Computed values

Compound, Space group, Case, Functional, Remark, Result, expt.
ordered Hf0.5Ti0.5W7, "Cmmm, no. 65", "neutral W-site vacancy (V_{W}) (site 6 of 6), 32-atom supercell, elemental reference states", r2SCAN+SOC, doubtful: it includes the strain energy of another functional's geometry, defect formation energy 3.6 eV, -
B2 AlFe, -, "substitutional Os on the Fe site (Os_{Fe}), substituted fraction x = 1/16", PBEsol, -, lattice parameter a 2.868 angstrom; ⟨d⟩ from the doped site to its 8 NNs 2.525 angstrom; relative change in volume per atom 1.279 %, -
CeRuSi3, "I4mm, no. 107", -, r2SCAN, -, lattice parameter a 4.174 angstrom; c-axis lattice parameter 9.945 angstrom; density 6.239 g/cm3; mean distance to the closest neighbouring atom 2.479 angstrom; shortest interatomic distance 2.331 angstrom, "a = 4.216 Å (single crystal, 300 K, single-crystal X-ray diffraction)"
MnRu4V5, "P4/mmm, no. 123", "(101)-oriented surface, d_slab = 11.5 Å", PBEsol, -, density of states N(E) averaged over approximately E_F ± 0.2 eV 0.925 states/eV per atom, -
Ta2Mo5, R-3m, "(0001) surface, 19.3 Å film", r2SCAN, -, calculated band gap 0.0 eV, -
Al2AuGaLa, -, "slab model of the (100) surface, ~9 Å thick ({100} of the parent tetragonal lattice), outermost Al replaced by Zn", HSE06, -, WF 3.7 eV, -
InGaS2, I4/mcm, "Cd substituting for Ga, 1 in 8", r2SCAN, -, lattice parameter a 7.800 angstrom; c-axis lattice parameter 6.006 angstrom; ⟨d⟩ from the doped site to its 4 NNs 2.516 angstrom; relative change in volume per atom -0.663 %, -
Mg3Pb4Se7, "C2/m, no. 12", -, PBEsol, -, ΔE_f -0.8 eV atom⁻¹, -